[HSE12s] InAu4Ca5 in P4/mmm, (101)-oriented surface, 10.5 Å thick film: electron work function = 3.35 eV
[r2SCAN] AlFeMnW in F-43m, (110)-oriented surface, 8.2 Å thick film (remark: doubtful): DOS near EF (about ±0.2 eV) = 0.537 states/eV per atom, spin polarization ratio near the Fermi energy = -62.30 %, max. atomic spin moment ms = 3.688 μ_B
[r2SCAN] cementite-type Cr3C: formation energy per atom = 0.09 eV/atom
[PBEsol] Pd3AuCu in C2/c, (001) surface, 6.7 Å film: surface formation energy = 1.52 J/m2
[MACE-MPA-0 (machine-learned potential)] AlAg2Ba in P63/mmc: formation energy per atom = -0.25 eV/atom
[rVV10] CaSb2O4 in C2/m, free-standing 2D crystal, 1-layer: ionization potential (IP) = 5.19 eV
[BLYP] Pb2CdSeTe2 in P3m1 (remark: doubtful): electron effective mass m* = 0.20 m0
[r2SCAN] Al3Zn4La2Si in P-4m2, neutral vacancy on the silicon sublattice (V(Si)), 40 atoms per supercell: DOS near EF (about ±0.4 eV) = 0.301 states/eV per atom
[r2SCAN+D3(BJ)] Sn2ZrS5Se in Cm, free-standing 2D crystal, 1-layer: electron effective mass m* = 1.17 m0
[PBEsol] InY3S in Cmcm, selenium replacing sulfur (Se(S)), 1-in-6 replacement: substitution energy E_sub = 0.85 eV
[BEEF-vdW] CeSi2 in I41/amd, (110) surface, 8.6 Å film (remark: doubtful: it includes the strain energy of another functional's geometry): surface formation energy = 1.05 J/m2
[HSE06] InSbSe3 in Pnma: calculated E_gap = 1.51 eV; vs experiment: band gap 0.92 eV (optical measurement)